Calculated properties

DFT-PBE gives LiMg [P6̄m2] (-1.5% isotropic strain within the (101̄0) plane) a lowest optical phonon at the zone centre (negative if imaginary) of 141.8 cm⁻¹. DFT-PBEsol gives 3C-SiC [F-43m] (+4.5% biaxial strain in the (001) plane, other dimensions held) (remark: without LO-TO splitting) a highest zone-center phonon frequency of 710 cm⁻¹. In experiments on unstrained SiC (3C (zinc blende), F-43m), the highest zone-centre phonon is 797.5 cm⁻¹ (292 K, FTIR reflectance). DFT-r2SCAN gives Mn₂TlIn₃O₈ [R3m] a largest spin moment on one atom of 4.500 μB. optB88-vdW predicts that 3R-WS₂ [R3m] (uniaxial strain ε = +0.8% along [112̄0]) has a computed smallest direct gap of 1.764 eV. As measured, unstrained WS2 (3R, R3m) has a smallest direct gap of 2.06 eV (77 K, A exciton transition energy, exciton binding not added). DFT-PBE predicts that Y₂TaNbO₈ [P2] has a lattice constant a of 5.143 Å, a lattice constant b of 5.508 Å, a lattice constant c of 5.336 Å, a density of 6.407 g/cm³, a mean distance to the nearest neighbour of 1.985 Å and a β of the conventional cell of 96.29 °. DFT-r2SCAN gives B1 LiCl (-2% isotropic strain within the (001) plane) a volume of 16 Å³ per atom. Measurements on unstrained LiCl (Fm-3m) find a volume of 17.00 Å³/atom (diffraction). PET-OMat-S (machine-learned potential) gives Tl₂FeGeTe₄ [I4̄2m] a volume of 32 Å³ per atom. HSE06@PBE gives MgZnAl₄O₈ [F4̄3m] (+1.5% isotropic strain within the (111) plane) a computed smallest direct gap of 6.051 eV. WC gives Pt₂Pd₂Si₃Ge [Pm] a density of states within about 0.2 eV of the Fermi level of 0.279 states/eV per atom. rev-vdW-DF2 predicts that NbMoS₂Se₂ [P3m1] has a density of states within about 0.4 eV of the Fermi level of 0.431 states/eV per atom. LDA (VWN) predicts that Ga₂NP [P3̄m1] (in the unit cell of Al₂NP) has a density of states within about 0.2 eV of the Fermi level of 0.293 states/eV per atom and a mean Fermi velocity of 10.09 10⁵ m/s. DFT-PBEsol predicts that Hf₃NbFe₈ [P3m1] has a density of states within about 0.4 eV of the Fermi level of 0.918 states/eV per atom, a spin polarisation near the Fermi level of -4.02 % and a largest spin moment on one atom of 2.033 μB. DFT (LDA) predicts that Ti₆InPb [P6̄m2] (-3% equibiaxial strain in (112̄0), other strain components zero) has an energy relative to the unstrained cell of 33.69 meV/atom and a mean in-plane stress, positive in tension of -10.06 GPa. PBE+D3(BJ) gives AlCl₃ [C2/m] (-1% isotropic strain within the (001) plane) an energy relative to the unstrained cell of 1.729 meV/atom and a mean in-plane stress, positive in tension of -1.007 GPa. GFN1-xTB (tight binding) predicts that SiGe₇ [P3m1] has a volume of 24 Å³ per atom. DFT-PBEsol predicts that LiCaN [Pnma] (-1% biaxial strain in the (001) plane) has a lattice constant a of 8.329 Å, a lattice constant b of 3.594 Å, a lattice constant c of 5.527 Å, a density of 2.450 g/cm³, a mean distance to the nearest neighbour of 2.167 Å and a shortest distance from Li to its first shell of neighbours of 2.048 Å. When LiCaN (Pnma) is measured, a = 8.493, b = 3.682, c = 5.55 Å (powder X-ray diffraction, on the paper's own axes). DFT-PBE predicts that LuAl2GaO6 [R3] has a computed smallest direct gap of 4.192 eV. DFT-PBE gives Sc₂H₃P₃O₉ [P6₃/m] (+2.4% isotropic strain within the (0001) plane) a lattice constant a of 8.748 Å, a lattice constant c of 7.765 Å, a density of 2.129 g/cm³, a mean distance to the nearest neighbour of 1.552 Å, a shortest distance from O to its first shell of neighbours of 1.532 Å and a longest distance from O to its first shell of neighbours of 1.558 Å. As measured, unstrained Sc2H3P3O9 (P63/m) has a = 8.306, c = 7.697 Å (293 K, diffraction). DFT-PBEsol gives InGaAsSb [Pmm2] (uniaxial strain ε = -1.5% along [010]) a lattice constant a of 4.288 Å, a lattice constant b of 4.265 Å, a lattice constant c of 6.165 Å, a density of 5.614 g/cm³, a mean distance to the nearest neighbour of 2.576 Å and a shortest distance from In to its first shell of neighbours of 2.635 Å. HSE06@PBE predicts that Li₃P [P6/mmm] has a computed band gap of 1.6 eV. PET-MAD-S 1.6 (machine-learned potential) gives Ge₃Si [P6₃mc] (shear strain of +3% between the [0001] and [11̄00] directions) an energy relative to the unstrained cell of 2.114 meV/atom and a shear stress of 1.067 GPa. DFT-r2SCAN gives PaIr₃ [Pm3̄m] (+2.4% isotropic strain within the (001) plane) (remark: without LO-TO splitting) a highest zone-center phonon frequency of 160 cm⁻¹. r²SCAN+rVV10 predicts that Bi2In4SeTe8 [Cm] (remark: doubtful: it includes the strain energy of another functional's geometry) has a formation energy of -0.4 eV per atom. MACE-MPA-0 (machine-learned potential) predicts that ScPb₂NbO₆ [Pmm2] (-1% isotropic strain within the (010) plane) has an energy relative to the unstrained cell of 1.659 meV/atom and a mean in-plane stress, positive in tension of -1.879 GPa.